First-principles data

orthorhombic Ti3CoIr2Al6 in #65, 5 GPa; DFT (PBEsol); atomic volume: 13.9 Å^3/atom
rhombohedral CO2 in #167, 3 GPa; optB88-vdW; atomic volume: 11.7 Å^3/atom; vs experimental value: CO2 (Pa-3) at ambient pressure: volume 14.82 Å³/atom (150 K, diffraction)
tetragonal TaAu2 in #139; r2SCAN+rVV10; atomic volume: 17.1 Å^3/atom
trigonal InGaPAs in #156; DFT (r2SCAN); atomic volume: 24.3 Å^3/atom
hexagonal Ti3Sn; HSE12s; atomic volume: 17.6 Å^3/atom
ScFeB2O6 in R-3; DFT (PBEsol) (remark: not the ground state); atomic volume: 9.4 Å^3/atom
Hf3Se2 in I4/mmm; rev-vdW-DF2; atomic volume: 21.1 Å^3/atom
orthorhombic Cd3S2Se in #31; DFT (LDA); atomic volume: 25.4 Å^3/atom
PtSb2 in Fm-3m; HSEsol; atomic volume: 23.1 Å^3/atom; vs experimental value: PtSb2 (Pa-3): volume 22.28 Å³/atom (diffraction)
delafossite CuAlO2 in #166, +2% uniaxial deformation along [0001]; rigid-ion Morse (force field); atomic volume: 10.0 Å^3/atom; vs experimental value: unstrained CuAlO2 (R-3m): volume 10.04 Å³/atom (diffraction)
hexagonal Mg3Y3RhSi2 in #189; DFT (r2SCAN); atomic volume: 21.2 Å^3/atom
monoclinic NaLiH4O2BrI in #6, 4 GPa; hybrid DFT (HSE06); atomic volume: 13.8 Å^3/atom
Pd2CuSn4 in R-3m, at 4 GPa; hybrid DFT (HSE06); atomic volume: 20.0 Å^3/atom
zinc-blende CdTe in F-43m; r2SCAN+D3(BJ)+SOC; atomic volume: 34.6 Å^3/atom; vs experimental value: volume 34.01 Å³/atom (diffraction)
cubic Laves phase NbCo2, (001) plane strained biaxially by +1%; BLYP; atomic volume: 13.4 Å^3/atom; vs experimental value: unstrained NbCo2 (Fd-3m): volume 12.95 Å³/atom (diffraction)
Pt2AgGa in Fmmm; r2SCAN+D3(BJ)-ATM; atomic volume: 15.2 Å^3/atom
hexagonal Al2C in #194; PBEsol+D3; atomic volume: 13.0 Å^3/atom
LiNaNb2O6 in Pmm2; DFT (PBEsol); atomic volume: 12.4 Å^3/atom
rhombohedral Sn8Si7C in #160; PET-OMAD-S (machine-learned potential); atomic volume: 25.4 Å^3/atom
orthorhombic TiTaWAl in #44; DFT (r2SCAN); atomic volume: 16.4 Å^3/atom
tetragonal In4AsPBi2 in #82; DFT (PBEsol); atomic volume: 31.8 Å^3/atom
SrIrSi in P4/nmm; TPSS; atomic volume: 24.0 Å^3/atom
hexagonal GeSe; DFT (LDA); atomic volume: 22.4 Å^3/atom; vs experimental value: GeSe (Pnma): volume 22.57 Å³/atom (diffraction)
rhombohedral Li2Pb2PSb in #160; AM05; atomic volume: 27.2 Å^3/atom
trigonal YSc2Al3N6 in #164; PET-OMat-S (machine-learned potential); atomic volume: 10.5 Å^3/atom
trigonal AlIn5P6 in #162; vdW-DF3-opt2; atomic volume: 20.5 Å^3/atom
trigonal Cs2HfF6 in #164; DFT (r2SCAN); atomic volume: 19.5 Å^3/atom; vs experimental value: volume 19.65 Å³/atom (diffraction)
rhombohedral BiGaO3 in #148; HSE06+D3(BJ); atomic volume: 14.2 Å^3/atom
tetragonal KRb3Pt2H4 in #115, -2.4% uniaxial deformation along [100]; PET-MAD-S 1.6 (machine-learned potential); atomic volume: 25.2 Å^3/atom
tetragonal Y3Co2Pd in #123; HISS; atomic volume: 21.1 Å^3/atom
In5P2As3 in Imm2; OFR2; atomic volume: 27.0 Å^3/atom
trigonal VReS3Se in #156; rVV10; atomic volume: 18.1 Å^3/atom